First-principles data

crystal & space group & system & theory & remark & result & measured \\
\hline
VWCN & R3m & - & r²SCAN & - & density of states within about 0.2 eV of the Fermi level 0.417 states/eV per atom; mean Fermi velocity 4.691 10⁵ m/s; Drude plasma energy (mean over directions) 5.217 eV; Drude plasma energy (in the basal plane) 6.118 eV; Drude plasma energy (along c) 2.605 eV; resistivity times mean free path, ρλ (mean over directions) 9.344 10⁻¹⁶ Ω m² & - \\
CuInSe$_{2}$ & R$\bar{3}$m & - & GGA-PBE & - & density of states within about 0.2 eV of the Fermi level 0.025 states/eV per atom & - \\
AlCu & P4/mmm & - & r2SCAN+SOC & - & density of states within about 0.2 eV of the Fermi level 0.270 states/eV per atom & - \\
HfZrC$_{2}$ & P4/nmm & - & WC & - & density of states within about 0.2 eV of the Fermi level 0.144 states/eV per atom & - \\
bcc Nb & - & at 15 GPa & r²SCAN & - & density of states within about 0.2 eV of the Fermi level 1.323 states/eV per atom; mean Fermi velocity 6.360 10⁵ m/s; Drude plasma energy (mean over directions) 10.03 eV; resistivity times mean free path, ρλ (mean over directions) 3.712 10⁻¹⁶ Ω m² & Nb (Im-3m) at ambient pressure: plasma energy 7.91 eV (from infrared Drude fit, optical), product of resistivity and mean free path 3.7 10⁻¹⁶ Ω m² (the empirical constant of Goodman and Kuhn) \\
CsCl-type ScCu & - & - & GGA-PBE & - & density of states within about 0.2 eV of the Fermi level 0.658 states/eV per atom & - \\
YSi$_{2}$ & I4/mmm & - & GGA-PBEsol & - & density of states within about 0.2 eV of the Fermi level 0.387 states/eV per atom; mean Fermi velocity 7.329 10⁵ m/s; Drude plasma energy (mean over directions) 5.492 eV; Drude plasma energy (in the basal plane) 5.503 eV; Drude plasma energy (along c) 5.469 eV; resistivity times mean free path, ρλ (mean over directions) 13.96 10⁻¹⁶ Ω m² & - \\
α-Sn & - & - & GGA-PBE & - & density of states within about 0.2 eV of the Fermi level 0.063 states/eV per atom & - \\
body-centered tetragonal In & - & +1.5% shear strain between [001] and [100] & GGA-PBE & - & density of states within about 0.2 eV of the Fermi level 0.463 states/eV per atom; mean Fermi velocity 14.39 10⁵ m/s; energy relative to the unstrained cell 0.200 meV/atom; shear stress 0.110 GPa & - \\
B2 TiOs & - & - & LDA & - & density of states within about 0.2 eV of the Fermi level 0.199 states/eV per atom; mean Fermi velocity 8.185 10⁵ m/s & - \\
Ta$_{3}$Al & P6$_{3}$/mmc & - & r²SCAN & - & density of states within about 0.2 eV of the Fermi level 1.206 states/eV per atom & - \\
WC-type MoC & - & - & WC & - & density of states within about 0.2 eV of the Fermi level 0.210 states/eV per atom; mean Fermi velocity 5.727 10⁵ m/s & - \\
Zr$_{2}$HfCN$_{2}$ & I4/mmm & - & LDA & - & density of states within about 0.2 eV of the Fermi level 0.253 states/eV per atom & - \\
WNbC & R3m & on the lattice of WMoC & GGA-PBE & - & density of states within about 0.2 eV of the Fermi level 0.587 states/eV per atom; mean Fermi velocity 5.316 10⁵ m/s & - \\
B2 RuSi & - & - & MS2 & doubtful & density of states within about 0.2 eV of the Fermi level 0.114 states/eV per atom & - \\
ZrGeSb & P4/nmm & - & PBE+SOC & - & density of states within about 0.2 eV of the Fermi level 0.339 states/eV per atom & - \\
beta-tin Ge & - & - & GFN1-xTB (tight binding) & - & density of states within about 0.2 eV of the Fermi level 0.402 states/eV per atom; mean Fermi velocity 12.62 10⁵ m/s; energy relative to the lonsdaleite structure 450.6 meV/atom & - \\
HfZr$_{2}$NbN$_{4}$ & P$\bar{6}$m2 & - & GGA-PBE & - & density of states within about 0.2 eV of the Fermi level 0.359 states/eV per atom & - \\
A15 V$_{3}$Ge & Pm$\bar{3}$n & - & GGA-PBE & - & density of states within about 0.2 eV of the Fermi level 1.492 states/eV per atom & - \\
MoAl$_{2}$ & P4/mmm & - & GGA-PBE & - & density of states within about 0.2 eV of the Fermi level 0.491 states/eV per atom; mean Fermi velocity 4.269 10⁵ m/s & - \\
AuCu3-type LaTl$_{3}$ & - & - & LDA & - & density of states within about 0.2 eV of the Fermi level 0.527 states/eV per atom; mean Fermi velocity 6.484 10⁵ m/s & - \\
antiperovskite Sc$_{3}$AlC & - & - & LDA & - & density of states within about 0.2 eV of the Fermi level 0.250 states/eV per atom & - \\
rock-salt NbC & Fm$\bar{3}$m & +0.8% biaxial strain in the (001) plane & revPBE & - & density of states within about 0.2 eV of the Fermi level 0.381 states/eV per atom; mean Fermi velocity 7.868 10⁵ m/s; energy relative to the unstrained cell 2.807 meV/atom; mean in-plane stress, positive in tension 5.159 GPa & - \\
Ba$_{2}$N & R$\bar{3}$m & - & GGA-PBE & - & density of states within about 0.2 eV of the Fermi level 0.651 states/eV per atom; mean Fermi velocity 2.777 10⁵ m/s & - \\